Computed values

| Formula | Space group | System | experiment | Functional | Remark | Result |
|---|---|---|---|---|---|---|
| hexagonal EuMgPd2 | P63/mmc, no. 194 | - | - | DFT-PBE | - | magnetic moment 0.00 μB per atom |
| B2 LaMg | Pm-3m, no. 221 | - | volume 31.17 Å³/atom (diffraction) | DFT-r2SCAN | - | volume 31.5 Å³ per atom |
| orthorhombic Y6CoTe2 | Amm2, no. 38 | no spin | - | DFT-r2SCAN | - | shear modulus 35 GPa; Young's modulus 87 GPa |
| beta-K2CO3 | C2/c | - | - | DFT-HSE06 | - | calculated least direct gap 5.79 eV |
| tetragonal Ru2SiB2 | I4/mmm, no. 139 | - | - | DFT-r2SCAN | - | formation energy -0.05 eV per atom |
| orthorhombic Ta3Os5 | Cmmm, no. 65 | - | - | DFT-PBE | - | volume 15.8 Å³ per atom |
| Pr2Mg5Bi5 | R-3m | - | - | DFT-r2SCAN | - | formation energy -0.61 eV per atom |
| La2ThAl3 | Cmcm | - | - | DFT-r2SCAN | the magnetic order is undecided | largest atomic moment 0.19 μB; magnetisation 0.10 T; size of the spin polarisation at Fermi level 41 %; lead of parallel spins over the best other order 24 meV per magnetic atom |
| Os2MnAl | Fm-3m | - | - | DFT-r2SCAN | - | largest atomic moment 2.73 μB; magnetisation 0.00 T; size of the spin polarisation at Fermi level 0.0 %; lead of parallel spins over the best other order -41.6 meV per magnetic atom |
| rhombohedral Mn2CrSbO6 | R3, no. 146 | - | - | DFT-PBE | - | magnetic moment 0.00 μB per atom |
| FeI2 | Pnnm | - | FeI2 (P-3m1): ordered moment 3.7 μB (for Fe) | DFT-r2SCAN | - | largest atomic moment 3.48 μB; magnetisation 0.00 T; lead of parallel spins over the best other order -64 meV per magnetic atom |
| tetragonal KLi2S2 | I4/mmm, no. 139 | - | - | DFT-PBE | - | formation energy -1.04 eV per atom |